Simulation summary

Crystal  System  Functional  Cell volume per atom [A^3/atom]  observed
monoclinic potassium chromium trifluoride  (001) in-plane biaxial strain of -2.4%  PET-OMat-S (machine-learned potential)  15.0  unstrained KCrF3 (C2/m): volume 14.55 Å³/atom (diffraction)